Calculated properties

Sn3CdO4 (P4/mmm, tetragonal)
functional: DFT-PBE
E_form: -0.89 eV per atom

α-quartz silica (P3221, trigonal), biaxially strained by +3.6% in the (0001) plane
functional: DFT-PBEsol
elastic strain energy: 6.047 meV per atom
average in-plane normal stress (+ tensile, − compressive): 2.360 GPa

PtNi (R-3m, rhombohedral), in the unit cell of IrPt
functional: DFT-PBE
net spin moment: 0.51 μB/atom
measured: unstrained Ni0.5Pt0.5 (alloy, Fm-3m): saturation moment per atom 0.22 μB (average moment per atom)

hexagonal GeSb4Te7 (P-3m1)
functional: DFT (LDA)
remark: doubtful: it includes the strain energy of another functional's geometry
E_form: -0.10 eV per atom
measured: formation enthalpy -135.32 kJ/mol (layered tetradymite-like, 298 K, silver-saturated, extrapolated from 455-505 K, EMF of galvanic cells)

demicheleite-(Cl) (BiSCl) (Pnma), +1% uniaxial strain along [010]
functional: PBE+D3(BJ)
elastic strain energy: 0.380 meV per atom
σ (uniaxial, tension positive): 0.544 GPa

RbLiTa2O6 (R32)
functional: DFT-PBE
remark: doubtful
directionally averaged hole effective mass (harmonic mean): 1.847 m0

EuSrNb2O7 (Cmc21)
functional: PBE+U
E_form: -3.29 eV per atom

Al3Ga3N3As2P (P31m, trigonal)
functional: PET-OMat-S (machine-learned potential)
lowest ω_opt(Γ) (< 0 if imaginary): 94.38 cm⁻¹

GaSc4InN6 (C2/m)
functional: PET-OMAD-S (machine-learned potential)
mean atomic volume: 11.1 A^3/atom

Al4Se3S (P3m1, trigonal), biaxially strained by +3% in the (0001) plane
functional: PBE+D3(BJ)
conduction-band effective mass: 0.67 m0

InYN2 (P4/mmm, tetragonal)
functional: MACE-MPA-0 (machine-learned potential)
mean atomic volume: 14.0 A^3/atom

PbMg3S4 (Pm-3m, cubic)
functional: PET-OMat-S (machine-learned potential)
bulk modulus B_0: 64 GPa